Computed values

Task: estimate the r2SCAN+rVV10 result for InPb₂Te₂I [Immm].
Answer: volume 35.9 A^3/atom

Task: estimate the r²SCAN result for V₃RhS₄ [C2/m].
Answer: volume 15.5 A^3/atom

As measured, NiP2 (C2/c) has a volume of 14.50 Å³/atom (diffraction).
Task: estimate the r²SCAN result for NiP₂ [Pnnm].
Answer: volume 13.7 A^3/atom

Q: What does r²SCAN give for BeCu₄ [P2₁/m]?
A: The volume is 10.8 A^3/atom.

Task: estimate the r²SCAN result for Al₈ZnHf₂Mg [Pmmm].
Answer: volume 16.8 A^3/atom

Q: What does r²SCAN give for Al₆As₆O₂₃ [Pm] (spin-restricted)?
A: The volume is 9.3 A^3/atom.

Q: What does r2SCAN+rVV10 give for Li₂Si₇As₆ [C2/m]?
A: The volume is 21.6 A^3/atom.

Q: What does r2SCAN+rVV10 give for SrTaO2N [Cmcm]?
A: The volume is 13.8 A^3/atom.

Q: What does HSE06 give for MgPH [Ama2]?
A: The volume is 17.6 A^3/atom.

Task: estimate the r2SCAN+rVV10 result for In₃₁CdP₃₁Te [R3m].
Answer: volume 25.8 A^3/atom

In experiments on VPd2 (Immm), the volume is 14.18 Å³/atom (diffraction).
Task: estimate the r²SCAN result for VPd2 [Immm].
Answer: volume 14.5 A^3/atom

Measurements on Pt2Te3 (R-3m) find a volume of 23.54 Å³/atom (diffraction).
Task: estimate the r2SCAN+D4 result for Pt₂Te₃ [R3̄m].
Answer: volume 24.1 A^3/atom

Q: What does HSE06 give for ZnCa₂LiAsTe₂ [R3m]?
A: The volume is 25.8 A^3/atom.

Task: estimate the r2SCAN+rVV10 result for GaInNa₂Ge₄N₈ [P4̄].
Answer: volume 12.2 A^3/atom

Task: estimate the r²SCAN result for Be₇Zn₇CuTlS₁₆ [R3m].
Answer: volume 17.6 A^3/atom

Q: What does r²SCAN give for FeRh2Zn [I4/mmm]?
A: The volume is 13.3 A^3/atom.

Task: estimate the r²SCAN result for Zn₃CdO₄ [Cmcm].
Answer: volume 13.4 A^3/atom

Q: What does r²SCAN give for Be₂NiCo₃Si₂ [Pn3̄m]?
A: The volume is 9.6 A^3/atom.

Task: estimate the r²SCAN result for Ir₂Nd₂BaH₁₂Te [P2₁/m].
Answer: volume 12.7 A^3/atom

Task: estimate the r2SCAN+D4 result for Sc3Ta2S10 [C2/m].
Answer: volume 21.6 A^3/atom

Q: What does PBEsol give for Hf11N12 [P-3m1]?
A: The volume is 11.6 A^3/atom.

Q: What does r²SCAN give for Ti₁₉GeS₃₆ [P3̄m1]?
A: The volume is 19.9 A^3/atom.

Task: estimate the HSE06 result for LaAsO₄ [I4₁/amd].
Answer: volume 14.9 A^3/atom

Measurements on Ti3O5 (C2/m) find a volume of 10.93 Å³/atom (diffraction).
Q: What does r²SCAN give for Ti₃O₅ [C2/m]?
A: The volume is 10.8 A^3/atom.

Task: estimate the r2SCAN+rVV10 result for MgCu₂SiTeSe₃ [Cm].
Answer: volume 23.0 A^3/atom

Q: What does r²SCAN give for PdAgTeO₆ [P3̄1c]?
A: The volume is 12.2 A^3/atom.

Task: estimate the r²SCAN result for BaTi3O7 [P-1].
Answer: volume 12.6 A^3/atom

Task: estimate the r²SCAN result for Pt₂Pd₅Fe₂ [C2/m].
Answer: volume 14.6 A^3/atom

Task: estimate the r²SCAN result for CaSiB₂O₆ [R3̄].
Answer: volume 9.4 A^3/atom

Q: What does r²SCAN give for Al₂Mg₁₃O₁₆ [C2/m]?
A: The volume is 9.3 A^3/atom.

Task: estimate the r2SCAN+rVV10 result for Tm₁₃Te₂₀ [P2/m].
Answer: volume 33.3 A^3/atom

Measurements on Cd(OH)Cl (P63mc) find a volume of 14.87 Å³/atom (diffraction).
Task: estimate the r2SCAN+rVV10 result for Cd(OH)Cl [R3m].
Answer: volume 14.8 A^3/atom